Computed values

K3Mn2F9 in R3m | r²SCAN+U | net moment: 0.57 μB/atom
ordered Rb₀.₅Na₀.₅BF₄ in P3̄ | DFT (r2SCAN) | energy of formation: -3.21 eV/atom
HoAu in Cmcm | DFT (r2SCAN) | volume: 23.1 Å³/atom; vs experimental value: HoAu (Pm-3m): volume = 22.20 Å³/atom (diffraction)
K₄CuNiS₄ in P1̄ | DFT (r2SCAN) | net moment: 0.00 μB/atom
CsPdF3 in Pm-3m | DFT (r2SCAN) | volume: 16.7 Å³/atom
CdMn2O4 in I41/a | r²SCAN+U | energy of formation: -1.84 eV/atom
NaAgHgO₂ in Cmcm | r²SCAN+rVV10 | volume: 15.1 Å³/atom
MoCoB in Pnma | DFT (r2SCAN) | computed band gap: 0.00 eV